{"compound": "MgBe2N2", "space_group": "P-3m1", "experiment": "volume 7.70 Å³/atom (diffraction)", "method": "HSE06", "volume [Å³/atom]": 7.5}